Calculated properties

- wurtzite AlN (space group P63mc), +2% uniaxial strain along [0001]: PET-OMat-S (machine-learned potential) (remark: without LO-TO splitting) highest Γ-point phonon frequency 689 cm-1 [measured: AlN (F-43m): highest zone-centre phonon 646 cm⁻¹ (film, infrared spectroscopic ellipsometry)]
- CsRbPdBr₅F (space group Imm2): HSE06@PBE calculated min. direct gap 1.845 eV
- hcp Mg (space group P63/mmc): revPBE bulk modulus K 36 GPa [measured: bulk modulus 36.9 GPa (hexagonal, single crystal, 0 K, Reuss value from single-crystal elastic constants)]
- Sn2GeSe6 (space group P-31m): LDA stiffness matrix element C33 31.26 GPa, stiffness matrix element C44 9.52 GPa, Poisson's ratio from the Hill-averaged bulk and shear moduli 0.273